CaSn₂Te₃ [Immm] by HSE06 -> computed lowest direct bandgap 0.908 eV
Na₂MgZrSe₄ [P2/m], +1% biaxial strain parallel to (010) by HSE12 -> computed lowest direct bandgap 1.723 eV
ordered Mg₀.₅Hg₀.₅Te [I-42d] by HSE06 -> computed lowest direct bandgap 1.567 eV, directionally averaged hole effective mass (harmonic mean) 0.268 mₑ
cubic yttrium oxyfluoride [F-43m] by B1WC -> computed lowest direct bandgap 7.450 eV [experimental value: YOF (R-3m): band gap 7.2 eV (powder)]